Calculated properties

At the PET-OMat-S (machine-learned potential) level, V₃W₅ [#229] (+0.75% (110) biaxial strain) shows an atomic volume of 15.2 Å³ per atom.
At the HSE06 level, Na₂LiSb [#225] shows a cell length a of 7.308 Å, a volumetric mass density of 2.973 g/cm^3, a ⟨dNN⟩ of 3.164 Å, a mean interatomic distance between lithium and its 8 nearest neighbouring atoms of 3.164 Å and a mean interatomic distance between sodium and its 8 nearest neighbouring atoms of 3.164 Å.
At the r²SCAN level, cubic perovskite BaFeO₃ (remark: without LO-TO splitting) shows a highest phonon wavenumber at q = 0 (without LO–TO splitting) of 448 1/cm.
According to HSE06, rhombohedral BiAlO3 [R3c] has a theoretical bandgap of 4.12 eV.
According to TPSS, BaCa₂Br₆ [#162] (uniaxially strained by +2.4% along [0001], zero transverse strain) has a theoretical bandgap of 5.08 eV.
According to vdW-DF3-opt1, ScAgNiSn [#216] has an atomic volume of 16.8 Å³ per atom.
According to r²SCAN, calcium fluorotitanate [#148] (remark: without LO-TO splitting) has a highest phonon wavenumber at q = 0 (without LO–TO splitting) of 654 1/cm.
According to WC, Co₄PtAl₅ [#123] (+3.38% shear, axes [110] and [001]) has a theoretical bandgap of 0.00 eV.
At the r²SCAN level, TiRuCoGa [F-43m] (at 8 GPa) shows an atomic volume of 12.5 Å³ per atom.
According to r²SCAN, wurtzite indium monoantimonide (-4.5% (0001) biaxial strain) (remark: without LO-TO splitting) has a highest phonon wavenumber at q = 0 (without LO–TO splitting) of 191 1/cm. In the lab, unstrained InSb (zinc blende, F-43m) shows a highest zone-centre phonon of 180 cm⁻¹ (Raman spectroscopy).
At the v2-sregTM level, ordered Mg₂.₅Cd₀.₅Zn₂Sn [#139] (+2.4% (001) biaxial strain) shows a near-Fermi-level density of states (DOS, window half-width ≈ 0.4 eV) of 0.357 states/eV per atom.
At the PBEsol level, In₂Au₃As₅ [#160] shows a formation energy of 0.13 eV per atom.
At the MS-PBEl level, Zr₅Li [#123] shows an atomic volume of 22.4 Å³ per atom.
According to PBEsol, ordered Mg₀.₅Cd₀.₅S₀.₅Te₀.₅ [#160] has a formation energy of -0.79 eV per atom.
According to PBEsol, Si₃C [#31] (-0.5% (100) biaxial strain) (remark: doubtful) has an EPC constant λ of 0.335 and an electron mean free path at 300 K of 10.81 nm.
According to LDA, cubic scandium(III) fluoride has an ε(0) of 7.9.